compound	functional	volume [Å³/atom]	observed
scrutinyite-type stannic oxide	MACE-MPA-0 (machine-learned potential)	12.3	SnO2 (P42/mnm): volume 11.92 Å³/atom (diffraction)